DFT results

HSE06 gives monoclinic RbMnF4 (space group P21/c, #14) a calculated band-gap energy of 3.78 eV.

r2SCAN predicts that triclinic K2MgMo2O8·2H2O (space group P-1, #2) has a cell volume per atom of 13.1 A^3/atom.

r2SCAN gives Ca2CoTcO5 (space group Pnma) an E_form of -2.28 eV per atom.

r2SCAN predicts that CrFeCoSi (space group F-43m) has a largest atomic magnetic moment of 1.75 μ_B, a μ0M of 0.81 T, a magnitude of the spin polarisation P at the Fermi energy of 100 % and a ferromagnetic stabilization energy relative to the lowest competing magnetic order of 21 meV per magnetic atom. In experiments on CrFeCoSi (alloy, Fm-3m), the saturation moment per atom is 0.705 μB (saturation magnetization).

optB86b-vdW predicts that PdSe6Br2 (space group P-1) has an E_form of -0.12 eV per atom.

r2SCAN gives monoclinic Na3Sr2IrO6 (space group C2/m, #12) a ρ of 5.28 g cm⁻³, an energy relative to competing phases of 55 meV atom⁻¹ and a cohesive energy Ec of 4.50 eV per atom.

r2SCAN gives cubic LiIr2Sn (space group Fm-3m, #225) a cell volume per atom of 14.6 A^3/atom.

r2SCAN gives orthorhombic W2Mn3B5 (space group Amm2, #38) a ferromagnetic stabilization energy relative to the lowest competing magnetic order of 37 meV per magnetic atom.

PBE gives tetragonal CaTa2O6 (space group P42/mnm, #136) a magnetization M of 0.00 μB per atom.

the RPA on formation and cohesion (on PBEsol's orbitals) predicts that trigonal Ba2LaSc2NbO9 (space group P-3m1, #164) has a RPA-calculated E_form of -3.43 eV per atom.

r²SCAN linear response predicts that tetragonal Mn8Al9Si7 (space group P4mm, #99) (transition: Curie) has a Curie-Weiss temperature from linear response of 39 K.

r2SCAN predicts that Ti3AlN (space group Cmcm) has a ρ of 4.44 g cm⁻³, an energy relative to competing phases of -30 meV atom⁻¹, a cohesive energy Ec of 5.57 eV per atom and an electronic DOS g(EF) of 0.55 per eV per atom.

r2SCAN predicts that tetragonal KFe2GeAs (space group I4mm, #107) has a cell volume per atom of 21.8 A^3/atom.

r²SCAN+U+rVV10 predicts that rhombohedral FeBr3 (space group R-3c, #167) has an E_form of -0.57 eV per atom. When FeBr3 (R-3) is measured, the formation enthalpy is -268.2 kJ/mol (298 K).

HSE06 gives LuAgCu4S4 (space group P2/c) an E_form of -0.75 eV per atom.

PBE gives cubic NaTaO3 an E_form of -2.63 eV per atom. Experimentally, NaTaO3 (orthorhombic perovskite, Pnma) has a formation enthalpy of -1378 kJ/mol (powder, 298 K, oxide melt solution calorimetry with thermochemical cycle).

r2SCAN predicts that trigonal Gd2CH2 (space group P-3m1, #164) has a largest atomic magnetic moment of 6.89 μ_B, a μ0M of 2.24 T, a magnitude of the spin polarisation P at the Fermi energy of 99 % and a ferromagnetic stabilization energy relative to the lowest competing magnetic order of 4 meV per magnetic atom.

r²SCAN+U predicts that monoclinic NaLiV2O4 (space group C2/m, #12) has a cell volume per atom of 9.7 A^3/atom.

r2SCAN predicts that orthorhombic LuZrSn (space group Pnma, #62) has a K0 of 82 GPa.

r²SCANh predicts that monoclinic CsBiO2 (space group C2/c, #15) has a cell volume per atom of 24.4 A^3/atom.

HSE06 gives rhombohedral MnTcSb2O6 (space group R3, #146) a calculated min. direct gap of 2.23 eV.

r2SCAN gives Eu(N3)F (space group Cmcm) a largest atomic magnetic moment of 6.67 μ_B, a μ0M of 1.01 T and a ferromagnetic stabilization energy relative to the lowest competing magnetic order of 1 meV per magnetic atom.

r2SCAN gives hexagonal BaFeSiH6 (space group P-6m2, #187) a cell volume per atom of 9.4 A^3/atom.

r²SCAN+U predicts that monoclinic Cs2NaMnO4 (space group P21/m, #11) has a cell volume per atom of 19.1 A^3/atom.

r²SCAN+rVV10 gives gamma-PdCl2 a cell volume per atom of 21.7 A^3/atom. Experiment gives PdCl2 (Pnnm) a volume of 23.33 Å³/atom (diffraction).

DD-r²SCANH with spin-orbit coupling predicts that pyrochlore Cd2Sb2O7 has a calculated band-gap energy of 3.23 eV.

r2SCAN predicts that ScMnCo2Si2 (space group Pmn21) has a ρ of 5.68 g cm⁻³, an energy relative to competing phases of 40 meV atom⁻¹, a cohesive energy Ec of 4.92 eV per atom and an electronic DOS g(EF) of 0.34 per eV per atom.

r2SCAN gives Mn4FeBe7 (space group P-3m1) a K0 of 115 GPa.

r²SCAN+rVV10 gives monoclinic Ag3Cr2P2S10 (space group Cm, #8) a calculated band-gap energy of 0.78 eV.

r2SCAN gives BaTa2O6 (space group Cmcm) a cell volume per atom of 14.7 A^3/atom.

r2SCAN gives hexagonal ThRhGe (space group P63/mmc, #194) an E_form of -0.98 eV per atom.

r2SCAN gives cubic CsNbN2 (space group Fd-3m, #227) an E_form of -1.00 eV per atom.